First-principles data

We ran PBE on MnNi$_{2}$Si (space group Fm$\bar{3}$m, no. 225) and found that its density of states within about 0.2 eV of the Fermi level is 0.682 states/eV per atom, its mean Fermi velocity is 3.959 10⁵ m/s, its spin polarisation near the Fermi level is -28.83 %, its shear modulus (Hill average) is 24.05 GPa, its Young's modulus (Hill average) is 69.08 GPa and its elastic constant C11 is 184.1 GPa. We ran PBE on LiCu$_{3}$In$_{2}$ (space group P$\bar{6}$m2, no. 187) and found that its density of states within about 0.4 eV of the Fermi level is 0.371 states/eV per atom and its energy relative to the P-3m1 order is -7.667 meV/atom. We ran LDA on Bi2TiAlO6 (space group I4/m) (at 3 GPa) and found that its lattice constant a is 5.301 Å, its lattice constant c is 7.790 Å, its density is 8.933 g/cm³, its mean distance to the nearest neighbour is 2.007 Å, its shortest distance from Ti to its first shell of neighbours is 1.949 Å and its longest distance from Ti to its first shell of neighbours is 1.982 Å. When B2 iron rhodium is calculated with optB88-vdW, the net moment is 2.08 μB per atom. Experimentally, it has a saturation moment per atom of 1.85 μB (CsCl-type, polycrystal, 52.0 at.% Rh; high-temperature ferromagnetic phase, extrapolated to 0 K, magnetization). When PtSi (space group Pnma) (at 12 GPa) is calculated with PBEsol, the lattice constant a is 5.486 Å, the lattice constant b is 3.538 Å, the lattice constant c is 5.822 Å, the density is 13.12 g/cm³, the mean distance to the nearest neighbour is 2.405 Å and the shortest distance from Pt to another atom is 2.405 Å. As measured, PtSi (Pnma) has a = 5.61, b = 3.6, c = 5.95 Å (powder, X-ray diffraction, on the paper's own axes). As measured, PtSi (orthorhombic, Pnma) at ambient pressure has a density of 12.4 g/cm³ (298 K). We ran mBJ on Pb$_{3}$HfTi$_{2}$O$_{9}$ (space group P$\bar{3}$m1, no. 164) and found that its computed band gap is 2.84 eV. We ran PBE on Co$_{3}$NiCu$_{2}$ (space group Cm, no. 8) and found that its shortest distance from Co to its first shell of neighbours is 2.407 Å and its longest distance from Co to its first shell of neighbours is 2.587 Å. When Ti$_{6}$VC$_{2}$N$_{5}$ (space group R3m, no. 160) ((0001)-plane biaxial strain: +0.5%) is calculated with PBEsol, the computed band gap is 0.00 eV.